DFT results

Calculations on chalcopyrite CdGeP2 (I-42d) with HSE06 yield a cell volume per atom of 22.5 Å³ per atom. Experiment gives CdGeP2 (I-42d) a volume of 22.15 Å³/atom (diffraction). Calculations on BaMnF4 (Cmc21) with HSE06+D3 yield a cell volume per atom of 15.7 Å³ per atom. Experiment gives BaMnF4 (Cmc21) a volume of 16.13 Å³/atom (296 K, diffraction). With r2SCAN+rVV10, we obtain for PrLuSe<sub>3</sub> (Cmcm, #63) a cell volume per atom of 26.0 Å³ per atom. When it is measured, the volume is 25.67 Å³/atom (193 K, diffraction). Calculations on RbBiGeS4 (P21/c) with AM05 yield a cell volume per atom of 28.0 Å³ per atom. Experiment gives it a volume of 27.41 Å³/atom (153 K, diffraction). Calculations on alpha-ThC<sub>2</sub> (C2/c, #15) with revTPSS yield a cell volume per atom of 15.4 Å³ per atom. In experiments on it, the volume is 14.69 Å³/atom (diffraction). Calculations on C15 HfCo2 (Fd-3m) with PET-OMATPES (a learned potential that was trained on r2SCAN), at its own relaxed structure and not DFT's yield a cell volume per atom of 13.6 Å³ per atom. Experiment gives HfCo2 (Fd-3m) a volume of 13.68 Å³/atom (diffraction). Calculations on stannite-type Cu<sub>2</sub>ZnSnSe<sub>4</sub> with r2SCANh yield a cell volume per atom of 23.0 Å³ per atom. As measured, Cu2ZnSnSe4 (I-42m) has a volume of 22.93 Å³/atom (diffraction). Calculations on Ni<sub>2</sub>TaAl (Fm-3m, #225) with LAK yield a cell volume per atom of 13.5 Å³ per atom. With vdW-DF-cx, we obtain for CaZn2P2 (P-3m1) a cell volume per atom of 18.6 Å³ per atom. As measured, it has a volume of 19.31 Å³/atom (diffraction). With LAK, we obtain for Cs<sub>2</sub>CuCl<sub>4</sub> (Pnma, #62) a cell volume per atom of 32.6 Å³ per atom. Measurements on Cs2CuCl4 (Pnma) find a volume of 32.86 Å³/atom (diffraction). With r2SCAN, we obtain for α-FeP4 (P21/c) a cell volume per atom of 14.4 Å³ per atom. In the lab, FeP4 (C2221) shows a volume of 14.13 Å³/atom (diffraction). Calculations on trirutile MgTa<sub>2</sub>O<sub>6</sub> with r2SCAN+rVV10 yield a cell volume per atom of 11.3 Å³ per atom. In the lab, it shows a volume of 11.38 Å³/atom (diffraction). Calculations on zinc-blende ZnS (F-43m) with revPBE yield a cell volume per atom of 20.7 Å³ per atom. In the lab, it shows a volume of 19.09 Å³/atom (diffraction). With HSE06, we obtain for rock-salt SmS (Fm-3m) (4f electrons in the valence) a cell volume per atom of 26.8 Å³ per atom. Experiment gives it a volume of 23.15 Å³/atom (diffraction). Calculations on calcite-type FeBO<sub>3</sub> with HSE06 yield a cell volume per atom of 8.9 Å³ per atom. In experiments on it, the volume is 8.95 Å³/atom (diffraction). Calculations on alpha-Bi<sub>2</sub>O<sub>2</sub>(SeO<sub>3</sub>) (Aem2, #39) with PBE+D3 yield a cell volume per atom of 16.1 Å³ per atom. Experiment gives it a volume of 15.91 Å³/atom (293 K, diffraction).